crystal, space group, case, experiment, method, remark, result
La2Ge2VN5, P212121, -, -, DFT-r2SCAN, -, computed energy gap 1.37 eV
In3W2O10, I222, -, -, DFT-r2SCAN, -, net magnetization 0.00 Bohr magnetons per atom
Mn4Rh2GaSi, P-4m2, -, -, DFT-r2SCAN, -, formation energy from the elements -0.49 eV atom⁻¹
Ni2HfZrS6, I41md, -, -, r²SCAN+rVV10, -, D_calc 4.90 g/cm3; formation energy ΔEcp relative to the most competing phases 92 meV per atom; E_coh per atom 5.29 eV atom⁻¹
BiMoO4, P21/c, -, -, r²SCAN+rVV10, -, largest site-resolved magnetic moment 0.07 μ_B; saturation magnetic polarisation Js 0.01 T; spin polarization ratio at the Fermi energy (absolute value) 26 %
Ba5TeS4, P63/mmc, -, -, r²SCAN+rVV10, -, formation energy from the elements -2.35 eV atom⁻¹
LiMn2Zn, F-43m, -, -, DFT-r2SCAN, -, shear modulus 36 GPa; E-modulus 91 GPa
BaAl2Ge, Pmmn, -, -, DFT-r2SCAN, -, formation energy from the elements -0.41 eV atom⁻¹
Mo3C2, Fddd, (013)-oriented surface, -, DFT-r2SCAN, -, E_surf 1.69 J m⁻²
NaCaCoF6, P321, -, -, r²SCAN+U, -, formation energy from the elements -3.06 eV atom⁻¹
GeSeS3, C2221, -, -, r²SCAN+rVV10, -, formation energy from the elements -0.17 eV atom⁻¹
MgVBe2, P21/m, -, -, DFT-r2SCAN, -, largest site-resolved magnetic moment 1.12 μ_B; saturation magnetic polarisation Js 0.01 T; spin polarization ratio at the Fermi energy (absolute value) 22 %
CaGaBr3, R-3c, -, -, DFT-HSE06, -, computed direct band gap 4.21 eV; computed band gap in the presence of spin-orbit coupling 4.19 eV
YPtSn, Pnma, (010)-oriented surface, -, DFT-r2SCAN, -, WF 3.99 eV
WN2, Fd-3m, -, WN2 (R-3m): volume 13.18 Å³/atom (diffraction), DFT-r2SCAN, -, average volume per atom 25.6 Å^3/atom
BaNiSi2O6, I4/mmm, -, -, DFT-PBEsol, -, net magnetization 0.00 Bohr magnetons per atom
Fe8O9(OH)6, C2, -, -, r²SCAN+U+rVV10, -, largest site-resolved magnetic moment 3.96 μ_B; saturation magnetic polarisation Js 0.00 T; min(E_non-FM) − EFM -188 meV per magnetic atom
AlTe2I, I212121, -, -, DFT-r2SCAN, -, shear modulus 7 GPa; E-modulus 16 GPa
Be3N2, Ia-3, -, formation enthalpy -569 kJ/mol (298 K), DFT-r2SCAN, -, formation energy from the elements -1.22 eV atom⁻¹
LaZrO2, C2/m, -, -, DFT-r2SCAN, -, average volume per atom 15.6 Å^3/atom
Cu8MnTa10F60, P-1, -, -, r²SCAN+U, the magnetic order is undecided, largest site-resolved magnetic moment 4.24 μ_B; saturation magnetic polarisation Js 0.03 T; min(E_non-FM) − EFM 0.0 meV per magnetic atom
CeBN, Cmcm, -, -, DFT-r2SCAN, -, computed energy gap 0.00 eV
Ce3EuErN5, Cm, -, -, DFT-r2SCAN, -, formation energy from the elements -1.68 eV atom⁻¹
MgV2S3, R-3c, -, -, DFT-HSE06, -, computed energy gap 3.18 eV